Simulation summary

Al2NbCs3C3 (space group P-62m), (10-10) face, 5.4-Å-thick slab | optB88-vdW | E_surf 0.7 J/m²
CrCuBr4 (space group P2/m), selenium atom occupying a bromine lattice site (next to 1 Cr and 2 Cu), 1 of 16 replaced | MACE-MPA-0 (machine-learned potential) (remark: doubtful: it includes the strain energy of another functional's geometry) | energy of substitution 0.8 eV
K2NaAlAs2 (space group Ibam), (010) surface, 22.7 Å film | HSE06@PBE | VBM depth below vacuum 2.4 eV
Ru2LaSi2 (space group I4/mmm), neutral antisite silicon on the ruthenium sublattice, 25-site supercell, all Δμ = 0 relative to the elemental phases | PET-OMat-S (machine-learned potential) | defect formation enthalpy ΔHf 1.7 eV
IrRhCu6 (space group P-6m2), neutral Ir-on-Cu antisite (site 1 of 2), 24-atom cell | DFT-r2SCAN | mean outward relaxation of the nearest neighbours around the defect 0.021 Å | displacement d_max of the most displaced host atom 0.050 Å
ZnPd3 (space group P63/mmc), (0001) face, 4.5-Å-thick slab | DFT-PBEsol (remark: doubtful: it includes the strain energy of another functional's geometry) | E_surf 1.5 J/m²
TiHfGe2Si2 (space group C2) | DFT (LDA) | density of states within about 0.2 eV of the Fermi energy 0.356 states/eV per atom
Mg8SiGe3 (space group Pm-3m) | DFT (LDA) | formation enthalpy -0.3 eV atom⁻¹
NiCoFe (space group I4mm) | DFT-r2SCAN | total magnetic moment per atom 1.8 Bohr magnetons per atom; vs lab value: Fe0.333Co0.333Ni0.333 (alloy, Fm-3m): saturation moment per atom = 1.702 μB (5 K, SQUID magnetometry)
IrNiSi2 (space group Pmn21) | DFT-PBEsol | density of states within about 0.4 eV of the Fermi energy 0.207 states/eV per atom
In4As3Sb (space group Cm), neutral hydrogen at an interstitial site, 32-site supercell, all Δμ = 0 relative to the elemental phases | DFT (LDA) (remark: doubtful: it includes the strain energy of another functional's geometry) | defect formation enthalpy ΔHf 0.8 eV
IGZO (space group R3m), (11-20) face, 8.3-Å-thick slab | vdW-DF | VBM depth below vacuum 6.2 eV
SiC (space group I-4m2), Bi substituting for Si, under +0.5% of biaxial strain in the (001) plane, 1 in 16 | DFT-PBE (remark: doubtful) | energy of substitution 5.7 eV
CuAl3 (space group P-3m1), neutral Cu vacancy, 36-atom cell | DFT-PBEsol | density of states within about 0.4 eV of the Fermi energy 0.350 states/eV per atom
GeCr2SiSe6 (space group R3), sheet, 2 layers | DFT-r2SCAN (remark: doubtful) | VBM depth below vacuum 6.0 eV
zinc-blende AlP (space group F-43m), Cd substituting for Al, 1 in 27 | PBE0 | calculated widest gap in the density of states around EF 1.843 eV | calculated energy gap between occupied and unoccupied states 0.816 eV | highest spin moment of any atom 0.074 Bohr magnetons; vs lab value: undoped AlP (F-43m): band gap = 2.45 eV (300 K, indirect)
AgCo (space group R-3m), cadmium atom occupying a silver lattice site, 1 of 16 replaced | DFT-PBEsol | lattice parameter a 2.674 Å | c-axis length 13.36 Å | ⟨dNN⟩ (dopant site, 12-fold coordination) 2.711 Å | change in average atomic volume 0.435 %
WP2 (space group C2/m) | DFT-PBE | atomic volume 15 A^3/atom; vs lab value: volume = 14.60 Å³/atom (diffraction)
BiSbTe3 (space group Immm) | MACE-MPA-0 (machine-learned potential) (remark: doubtful: it relaxed to a cell whose proportions differ from the given one's by over 8%) | lowest optical phonon frequency at Γ (imaginary shown as negative) 12.95 1/cm
BiSbSe2Te (space group R3m) | DFT-HSE06 (remark: doubtful: the step to a band edge, which was taken from another method's bands, may not hold here) | calculated minimum direct band gap 0.153 eV; vs lab value: BiSbSe2Te (tetradymite solid solution, R-3m): band gap = 0.3 eV (77 K, scanning tunneling spectroscopy)
Ni4MgCaO8 (space group I-4) | r2SCAN0 | calculated Eg 2.8 eV
rock-salt titanium nitride (space group Fm-3m), tin atom occupying a titanium lattice site, 1 of 16 replaced | DFT-PBE | lattice parameter a 4.283 Å | ⟨dNN⟩ (dopant site, 6-fold coordination) 2.166 Å | change in average atomic volume 2.412 %
MoVGe4 (space group P21/m), (100) face, 6.3-Å-thick slab | DFT-PBE | density of states within about 0.2 eV of the Fermi energy 0.924 states/eV per atom
AlFe6AsN2 (space group I-42m) | DFT-r2SCAN (remark: doubtful: it includes the strain energy of another functional's geometry) | formation enthalpy 0.0 eV atom⁻¹
WVCN (space group R3m), (11-20) face, 6.0-Å-thick slab | DFT-PBEsol | E_surf 2.4 J/m²
Zr3Hf2CN4 (space group Cm) | DFT (LDA) | density of states within about 0.4 eV of the Fermi energy 0.298 states/eV per atom
HfZrO4 (space group Pmmn), (100) surface, 3.6 Å film | r2SCAN+D3(BJ) | E_surf 1.3 J/m²
Fe3Mn (space group Cmmm) | optB88-vdW | total magnetic moment per atom 1.8 Bohr magnetons per atom
Hg5STe4 (space group Imm2), (100) face, 9.1-Å-thick slab | DFT-PBEsol | E_surf 0.2 J/m²
CuBiS2 (space group Pnma), (010) surface, 5.8 Å film | DFT-PBEsol | calculated minimum direct band gap 0.921 eV; vs lab value: bulk CuBiS2 (Pnma): band gap = 1.65 eV
Mo3TaS8 (space group P-6m2), iron atom occupying a molybdenum lattice site (site 1 of 2), 1 of 9 replaced | PBE+D3(BJ) | lattice parameter a 3.188 Å | c-axis length 23.89 Å | ⟨dNN⟩ (dopant site, 6-fold coordination) 2.309 Å | change in average atomic volume -0.840 %
In2CS (space group R3m), (11-20) face, 11.5-Å-thick slab | DFT-PBE | E_surf 0.7 J/m²